Computed values

AlB2-type B₂Y in P6/mmm, no. 191 / PBEsol / volume 12 Å³ per atom; vs expt.: volume = 12.12 Å³/atom (diffraction)